DFT results

triclinic SbPO<sub>2</sub>F<sub>6</sub> (P-1, triclinic); r2SCAN+rVV10; modulus of rigidity (G) 8 GPa; Young's modulus (Y) 20 GPa
orthorhombic Sc<sub>2</sub>CuS (Cmcm, orthorhombic); r2SCAN; volume 17.7 Å³ per atom
MgMn2S4 (I41/amd); r2SCAN; maximum on-site magnetic moment 3.63 μ_B; spontaneous magnetization 0.00 T; energy gain of the FM state over the most stable alternative spin configuration -44 meV per magnetic atom
half-Heusler LiMgN; HSE06; calculated energy band gap 3.53 eV; vs expt.: LiMgN (alloy, Fm-3m): band gap = 3.2 eV (photoacoustic spectroscopy)
TiTa8 (I4/mmm); r2SCAN; ρ 15.38 g cm⁻³; E<sub>hull</sub> (compound itself excluded from the hull) 38 meV atom⁻¹; cohesion energy 7.56 eV atom⁻¹; electronic density of states at the Fermi level N(E<sub>F</sub>) 1.42 per eV per atom
cubic La<sub>3</sub>Au<sub>3</sub>Bi<sub>4</sub> (I-43d, cubic), (321) face; r2SCAN (remark: may be polar); specific surface energy 0.87 J/m2
SrTeS3 (Pna21); r2SCAN; calculated energy band gap 1.77 eV
orthorhombic ZrTi<sub>2</sub>Bi (Cmcm, orthorhombic); r2SCAN; maximum on-site magnetic moment 0.70 μ_B; spontaneous magnetization 0.00 T; absolute spin polarisation at the Fermi level 0.00 %; energy gain of the FM state over the most stable alternative spin configuration -25 meV per magnetic atom
triclinic GeV<sub>2</sub>O<sub>6</sub> (P-1, triclinic); r2SCAN+U; modulus of rigidity (G) 69 GPa; Young's modulus (Y) 181 GPa
tetragonal NiPt<sub>4</sub> (I4/m, tetragonal); r2SCAN; volume 14.5 Å³ per atom
orthorhombic BaLa<sub>2</sub>O<sub>4</sub> (Pnma, orthorhombic); HSE06; calculated energy band gap 4.57 eV
tetragonal LaIr<sub>2</sub>Si<sub>2</sub> (I4/mmm, tetragonal); r2SCAN; enthalpy of formation -1.12 eV atom⁻¹